Calculated properties

## rhombohedral AlBAs2 [No. 160], on the lattice of GaBAs2
DFT-LDA results
calculated band gap Eg: 0.5 eV

## Y2Si2O7 [P21/m]
r2SCAN meta-GGA results
remark: without LO-TO splitting
maximum zone-center phonon frequency (no LO-TO splitting): 1052 cm⁻¹

## orthorhombic ordered In0.75Al0.125Ga0.125S [No. 38]
r2SCAN meta-GGA results
ΔEf: -0.7 eV atom⁻¹

## cubic Laves phase Pt2Na, at 2.5 GPa
WC results
cell volume per atom: 17 Å³ per atom
measured: Pt2Na (Fd-3m) at ambient pressure: volume = 17.45 Å³/atom (diffraction)

## cubic Ag3Al [No. 221]
r2SCAN+rVV10 results
remark: doubtful: it includes the strain energy of another functional's geometry
ΔEf: 0.0 eV atom⁻¹

## trigonal Pb3Ge2Sn [No. 156]
PET-OMAD-S (machine-learned potential) results
cell volume per atom: 34 Å³ per atom

## cubic Cd3BaTe4 [No. 221]
MACE-MPA-0 (machine-learned potential) results
cell volume per atom: 34 Å³ per atom

## monoclinic ordered Ge0.125Si0.875C [No. 6]
r2SCAN meta-GGA results
calculated Eg (direct): 2.534 eV